DFT results

hollandite-type KMn₆O₁₂ (#87); r2SCAN+U, with HSE06's ε∞; highest vibration at Γ, with the longitudinal shift 801 cm⁻¹
BiSbTe₃ (#160); r2SCAN+rVV10 (remark: without LO-TO splitting); top optical phonon 164 cm-1; vs measured: BiSbTe3 (alloy, R-3m): highest zone-centre phonon 155.5 cm⁻¹ (Raman)